GaAlNP in R3m / r²SCAN / volume: 15 Å³/atom
rock-salt AgCl in Fm-3m, under uniaxial strain of +1.5% in the [001] direction / r²SCAN+D4 / volume: 21 Å³/atom; vs measured: unstrained AgCl (Fm-3m): volume 21.33 Å³/atom (diffraction)
NbMoSe3Te in P3m1 / PBE+D3(BJ) / volume: 22 Å³/atom
Ca2TiGeN4 in I-4 / PET-OMAD-S (machine-learned potential) / volume: 14 Å³/atom